First-principles data

Crystal & Symmetry & Case & Theory & Result & lab value \\
\hline
beta-thallium tellurite & - & - & a fit to the RPA's screening (on r²SCAN's bands) & inverse range of the screening 1.24 Å⁻¹ & - \\
AgCs2I5Pd & Pmm2 & - & r²SCAN+rVV10, averaged at 300 K & mean hole mass 1.91 mₑ & - \\
BeAsH & R3m & - & DFT-PBE & magnetic moment 0.00 μB per atom & - \\
CuScO2 & P2/c & - & r²SCAN, of the electrons alone, at long wavelengths & refractive index 2.320; birefringence 0.245 & - \\
LiLuTl6 & Fm-3m & - & DFT (r2SCAN) & formation energy -0.12 eV per atom & - \\
LiTe3 & R-3m & spin polarisation off & DFT (r2SCAN) & volume 28.2 Å³ per atom & LiTe3 (P-3c1): volume 29.25 Å³/atom (diffraction) \\
Ti2CS & P63/mmc & - & DFT-PBEsol & logarithmic mean energy of the phonons that couple 38.0 meV; product of λ and the phonons' mean square energy 249 meV² & - \\
NaLi3Zr2N4 & P-3m1 & - & DFT (r2SCAN) & volume 11.3 Å³ per atom & - \\